First-principles data

PET-OMat-S (machine-learned potential) predicts that GaY2BN4 (space group Pm) has a V/N of 12 Å3/atom.
EAM (force field) gives Zr2Ag (space group Cmcm) (remark: doubtful: it relaxed to a cell whose proportions differ from the given one's by over 8%) a V/N of 21 Å3/atom. When Zr2Ag (I4/mmm) is measured, the volume is 21.08 Å³/atom (diffraction).
PET-OMAD-S (machine-learned potential) predicts that hexagonal WO3 (space group P6/mmm) has a V/N of 15 Å3/atom. In experiments on it, the volume is 14.99 Å³/atom (diffraction).
DFT-PBEsol gives RbAgF3 (space group Pm-3m) a V/N of 16 Å3/atom. As measured, RbAgF3 (I4/mcm) has a volume of 16.94 Å³/atom (diffraction).
DFT-PBE predicts that Fe2Sm3GeSi2 (space group Cmcm) has a V/N of 20 Å3/atom.
SevenNet-l3i5 (machine-learned potential) gives Ge2CO6 (space group C222) a V/N of 13 Å3/atom.
DFT (LDA) gives CuS (space group P42/mmc) (at 5 gigapascals) a V/N of 16 Å3/atom. Experimentally, CuS (P63/mmc) at ambient pressure has a volume of 17.01 Å³/atom (diffraction).
DFT (LDA) gives ordered Cd0.25Hg0.75Se (space group P-43m) (under biaxial strain of -0.5% in the (001) plane) a V/N of 28 Å3/atom.
DFT-PBEsol predicts that NiPtIr2Si4 (space group Pm) has a V/N of 14 Å3/atom.
PBE+D3(BJ) predicts that HfReS2Se2 (space group P3m1) has a V/N of 21 Å3/atom.
EAM (force field) gives PdPt2Co3 (space group P4/mmm) (+1.6% strain applied along the [110] axis) a V/N of 13 Å3/atom.
MACE-MPA-0 (machine-learned potential) predicts that Zr2PbCaO6 (space group P4/mmm) has a V/N of 15 Å3/atom.